Calculated properties

Au2ZnSiS4 in I-42m was studied in r²SCAN, where its volume equals 20 Å³ per atom. Within r²SCAN, PtAl3 in Pm-3m is found to have a volume of 15 Å³ per atom. Within HSE06+D3, CdSe in P3221 (remark: doubtful) is found to have a volume of 25 Å³ per atom. In the lab, CdSe (P63mc) shows a volume of 28.05 Å³/atom (diffraction). LiSbTe2 in P4mm was studied in sX-LDA, where its volume equals 27 Å³ per atom. SrOs2O6 in P-31m ((0001) biaxial strain, ε = +1%) was studied in r2SCANh, where its volume equals 14 Å³ per atom. Within PBEsol, Au2SiSe3 in Cmc21 is found to have a volume of 25 Å³ per atom. Within r²SCAN, Ba2CaB2Te2Se4 in P-1 is found to have a volume of 31 Å³ per atom. Ge2N2O in Cmc21 was studied in r2SCAN0+SOC, where its volume equals 14 Å³ per atom. Measurements on it find a volume of 13.68 Å³/atom (diffraction). Within r²SCAN, LaPd2As2 in Fmmm is found to have a volume of 20 Å³ per atom. Cu2CdGeSe3Te in Cm (-1% axial strain in the [010] direction) was studied in vdW-DF3-opt2, where its volume equals 25 Å³ per atom. Within PBEsol, ordered GaP0.6Sb0.4 in Imm2 is found to have a volume of 23 Å³ per atom. Within SevenNet-l3i5 (machine-learned potential), W3Nb in Ama2 is found to have a volume of 17 Å³ per atom. Within MACE-MPA-0+D3(BJ) (machine-learned potential), Y4Se3SCl4 in Fmm2 is found to have a volume of 28 Å³ per atom. ordered AuGaSe0.5S1.5 in Cm was studied in HSE06, where its volume equals 25 Å³ per atom. W3VC4 in Cmm2 was studied in HSE06, where its volume equals 10 Å³ per atom. ScTiAl6 in P-6m2 was studied in MS1, where its volume equals 17 Å³ per atom. BaAuAgSn2 in F222 was studied in PET-OMat-S (machine-learned potential), where its volume equals 28 Å³ per atom. LaIr2B2C in I4/mmm was studied in r2SCAN+rVV10, where its volume equals 13 Å³ per atom. MoNiGe in P-6m2 was studied in PBEsol, where its volume equals 13 Å³ per atom. Within TPSS, CsCl-type TiRu is found to have a volume of 14 Å³ per atom. As measured, it has a volume of 14.42 Å³/atom (diffraction). Within BEEF-vdW, Ba2AuAs in R-3m is found to have a volume of 40 Å³ per atom. ordered Mg0.5Cd0.25Zn0.25O in P4mm ((001) biaxial strain, ε = -1.5%) was studied in r²SCAN, where its volume equals 11 Å³ per atom. Within PBEsol, Au3Cu5 in Cmmm (at 3 GPa) is found to have a volume of 13 Å³ per atom. Within EAM (force field), NiCu2 in I4/mmm is found to have a volume of 12 Å³ per atom. monoclinic AgCNS was studied in PET-MAD-S 1.6+D3(BJ) (machine-learned potential), where its volume equals 18 Å³ per atom. Experiment gives it a volume of 17.71 Å³/atom (diffraction). LaPt3Al2 in P6/mmm was studied in OFR2, where its volume equals 18 Å³ per atom. Within r2SCAN+SOC, CuIn3As2S2 in P-4m2 is found to have a volume of 25 Å³ per atom. RbBaSb in P4/nmm was studied in r²SCAN, where its volume equals 52 Å³ per atom. Within PBEsol, GaPSSe3 in P1 ((001) biaxial strain, ε = +1.5%) is found to have a volume of 25 Å³ per atom. FeTaSe3 in P21/m was studied in r2SCAN+D3(BJ) (remark: not the ground state), where its volume equals 22 Å³ per atom. CoPt3 in Pm-3m (+1.5% biaxial strain in the (001) plane) was studied in PET-OMat-S (machine-learned potential), where its volume equals 15 Å³ per atom. As measured, unstrained CoPt3 (Pm-3m) has a volume of 14.06 Å³/atom (diffraction). Within PBEsol, Li2CaCl2Br2 in Cmmm is found to have a volume of 23 Å³ per atom.